{"compound": "VMo", "space_group": "Cmmm, No. 65", "method": "GGA-PBEsol", "density of states within about 0.2 eV of the Fermi level [states/eV per atom]": 0.849, "mean Fermi velocity [10⁵ m/s]": 5.312, "Drude plasma energy (mean over directions) [eV]": 7.512, "resistivity times mean free path, ρλ (mean over directions) [10⁻¹⁶ Ω m²]": 5.992}
{"compound": "TiMo3N4", "space_group": "P-3m1, No. 164", "method": "GGA-PBEsol", "remark": "doubtful: the average over energy may be far from the value at the Fermi level itself, and can even change the other way", "density of states within about 0.2 eV of the Fermi level [states/eV per atom]": 0.419}
{"compound": "Ca2V2O7", "space_group": "P-1", "system": "+3% uniaxial strain along [010], other dimensions held", "experiment": "unstrained Ca2V2O7 (P-1): band gap 2.67 eV (powder, UV-visible absorption edge)", "method": "HSE", "calculated smallest direct gap [eV]": 4.537}
{"compound": "1T-TiS2", "space_group": "P-3m1, No. 164", "experiment": "volume 19.14 Å³/atom (diffraction)", "method": "r2SCAN+D3(BJ)", "volume [Å³/atom]": 19.0}
{"compound": "MgCdZnO3", "space_group": "Cm, No. 8", "method": "HSE", "calculated band gap [eV]": 2.41}
{"compound": "Sr2CaAlN3", "space_group": "P4/mmm, No. 123", "method": "r²SCAN", "calculated band gap [eV]": 0.00}
{"compound": "NbTa2Mo5", "space_group": "I4/mmm, No. 139", "method": "HSE", "calculated band gap [eV]": 0.00}
{"compound": "Be2Hg2SeS3", "space_group": "Pm", "method": "r²SCAN", "static dielectric constant": 13.6}
{"compound": "SrIn2S4", "space_group": "I422, No. 97", "method": "r2SCAN+D3(BJ)-ATM", "lowest optical phonon at the zone centre (negative if imaginary) [cm⁻¹]": 53.81, "mean electronic relative permittivity": 5.166, "long-wavelength refractive index (mean over directions)": 2.273, "birefringence (extraordinary less ordinary index)": 0.278}
{"compound": "TiRuAl4", "space_group": "Amm2", "method": "SevenNet-l3i5 (machine-learned potential)", "lowest optical phonon at the zone centre (negative if imaginary) [cm⁻¹]": 120.2}
{"compound": "Zr8HfTiGa2", "space_group": "I4/mmm", "method": "optPBE-vdW", "density of states within about 0.4 eV of the Fermi level [states/eV per atom]": 1.219}
{"compound": "La3Y3Zn3AlSn2", "space_group": "Imm2, No. 44", "method": "MACE-MPA-0 (machine-learned potential)", "volume [Å³/atom]": 26.4}
{"compound": "SrHfPt2", "space_group": "Cmmm, No. 65", "method": "GGA-PBEsol", "density of states within about 0.4 eV of the Fermi level [states/eV per atom]": 0.540}
{"compound": "Mg2FeH6", "space_group": "Fm-3m", "method": "r²SCAN", "remark": "doubtful", "hole mass (harmonic mean over directions) [m_e]": 6.734}
{"compound": "La4S2TeSeH4", "space_group": "C2/m, No. 12", "system": "-1.5% isotropic strain within the (010) plane", "method": "GGA-PBEsol", "calculated band gap [eV]": 1.61}
{"compound": "ordered Hf0.5Ti0.5Mn2", "space_group": "F-43m, No. 216", "method": "r²SCAN", "remark": "doubtful", "volume [Å³/atom]": 13.7}
{"compound": "Li4IClBr2", "space_group": "I-4, No. 82", "method": "HSE", "calculated band gap [eV]": 5.63}
{"compound": "LuIn2GaN4", "space_group": "P3m1, No. 156", "method": "GGA-PBEsol", "elastic constant C13 [GPa]": 96.52, "elastic constant C33 [GPa]": 237.5, "elastic constant C44 [GPa]": 39.79, "Poisson's ratio (Hill average)": 0.337, "longitudinal speed of sound in a polycrystal [km/s]": 5.280, "transverse speed of sound in a polycrystal [km/s]": 2.619}
{"compound": "L10 IrMn", "space_group": "P4/mmm, No. 123", "system": "+0.75% uniaxial deformation along [001]", "method": "GGA-PBEsol", "density of states within about 0.4 eV of the Fermi level [states/eV per atom]": 0.987, "highest zone-centre vibration of the computed cell [cm⁻¹]": 287.6, "largest spin moment on one atom [μB]": 2.000, "energy relative to the unstrained cell [meV/atom]": 0.814, "uniaxial stress, positive in tension [GPa]": 2.526}
{"compound": "CoCu5", "space_group": "P4/mmm, No. 123", "method": "PBEsol+DMFT", "largest lasting moment of a d shell in the paramagnet [μB]": 1.163, "largest instantaneous moment of a d shell [μB]": 1.668, "mass enhancement of the quasiparticles": 3.037}
{"compound": "SrIn5", "space_group": "P6/mmm, No. 191", "method": "r²SCAN", "volume [Å³/atom]": 27.7}
{"compound": "VB2", "space_group": "R-3m, No. 166", "system": "at the lattice parameters of CrB2", "method": "GGA-PBEsol", "density of states within about 0.2 eV of the Fermi level [states/eV per atom]": 0.165}
{"compound": "Ca2Zn3SSe4", "space_group": "R3m, No. 160", "method": "DFT-LDA", "electron effective mass [m_e]": 0.16}
{"compound": "ordered Cd0.75Zn0.25Te", "space_group": "Amm2, No. 38", "method": "HSE", "lattice constant a [Å]": 4.560, "lattice constant b [Å]": 9.136, "lattice constant c [Å]": 12.94, "density [g/cm³]": 5.624, "mean distance to the nearest neighbour [Å]": 2.755, "shortest distance from Te to its first shell of neighbours [Å]": 2.692}